Cd3WN4 (cadmium tungsten nitride) (space group I-42m) by DFT (PBEsol) => ΔHf -0.01 eV per atom
LaSbS2F2 (space group Pmn21) by optB88-vdW => ΔHf -2.49 eV per atom
CsAgO2 (cesium silver oxide) (space group C2/c) by r2SCAN+D3(BJ) => ΔHf -0.76 eV per atom
L12 GaPt3 by r2SCAN meta-GGA => ΔHf -0.46 eV per atom [experiment: formation enthalpy -165 kJ/mol (powder, direct synthesis calorimetry at 1373 K)]
VNb5N6 (vanadium niobium nitride) (space group R32) by DFT (PBEsol) => ΔHf -1.31 eV per atom
HfVN2 (hafnium vanadium nitride) (space group Pmmn) by r2SCAN+SOC (remark: not the ground state; doubtful: it includes the strain energy of another functional's geometry) => ΔHf -1.48 eV per atom
SrAg2PtGe (strontium silver platinum germanide) (space group I4mm) by PET-OMat-S (machine-learned potential) => ΔHf -0.40 eV per atom
PbSnGe3Si3 (space group Pm) by N12 => ΔHf 0.21 eV per atom
ordered Hf0.5Zr0.5S1.5Se0.5 (space group Pm) by DFT-LDA => ΔHf -1.71 eV per atom
Ga3Pt2PdZr3Li3 (space group Imm2) by r2SCAN meta-GGA => ΔHf -0.84 eV per atom
BiInTl3Ba4As3 (space group Cm) by DFT (PBEsol) => ΔHf -0.70 eV per atom
Mo-Nb-Pd compound MoNbPd4 (space group Pmmm) by optB88-vdW (remark: doubtful: it includes the strain energy of another functional's geometry) => ΔHf -0.27 eV per atom
Ta-Ru-Al compound Ta3Ru4Al (space group Cmmm) by LAK (remark: doubtful: it includes the strain energy of another functional's geometry) => ΔHf -0.59 eV per atom
ReVS3Se (space group P3m1) by vdW-DF-cx (remark: doubtful: it includes the strain energy of another functional's geometry) => ΔHf -0.69 eV per atom
Sr2HfAlO6 (strontium hafnium aluminum oxide) (space group Fm-3m) by rSCAN (remark: doubtful: it includes the strain energy of another functional's geometry) => ΔHf -3.33 eV per atom
ScPdCuSn (space group F-43m) by HSE06 hybrid DFT => ΔHf -0.77 eV per atom
Nb-Ta-Mo compound NbTa2Mo5 (space group I4/mmm) by r2SCAN+SOC => ΔHf -0.15 eV per atom
In2Ga3P3Bi2 (space group R3m) by rMS-RPBEl => ΔHf -0.06 eV per atom
Li2TlInI4 (lithium thallium indium iodide) (space group P2/m) by r2SCAN meta-GGA => ΔHf -1.09 eV per atom
Ti-Ta compound Ti5Ta (space group Cmmm) by DFT (PBEsol) => ΔHf 0.10 eV per atom
Sc-Rh-Pt-Au compound ScRhPtAu (space group Pmmm) by DFT-LDA (remark: doubtful: it includes the strain energy of another functional's geometry) => ΔHf -0.81 eV per atom
RbAgGaF6 (rubidium silver gallium fluoride) (space group C2) by HSE06 hybrid DFT => ΔHf -2.22 eV per atom
ordered Ba0.5Ca0.5ZnSn (space group P-3m1) by HSE06 hybrid DFT => ΔHf -0.57 eV per atom
RbNaCaH4 (rubidium sodium calcium hydride) (space group I4mm) by BLYP => ΔHf -0.43 eV per atom
VS (vanadium sulfide) (space group P-6m2) by RPA@r2SCAN => ΔHf -1.06 eV per atom [experiment: VS (B8, P63/mmc): formation enthalpy -188 kJ/mol (298 K)]
Cu4Mg3S5Se2 (space group R3m) by MACE-MPA-0 (machine-learned potential) => ΔHf -0.57 eV per atom
Sn4S7O (space group P1) by DFT (PBEsol) => ΔHf -0.42 eV per atom
ordered InAs0.5Sb0.5 (space group I-42d) by MACE-MPA-0 (machine-learned potential) => ΔHf -0.17 eV per atom
Hg3Zn4Se7 (space group R3) by DFT (PBEsol) => ΔHf -0.46 eV per atom
CuAlTe2 (copper aluminum telluride) (space group I-42d) by DFT (PBEsol) => ΔHf -0.29 eV per atom
ordered Sc3Au2Al0.5In0.5 (space group I4/mmm) by HSE06 hybrid DFT => ΔHf -0.74 eV per atom
Ir-Ru compound IrRu (space group C2/m) by HSE06 hybrid DFT => ΔHf -0.02 eV per atom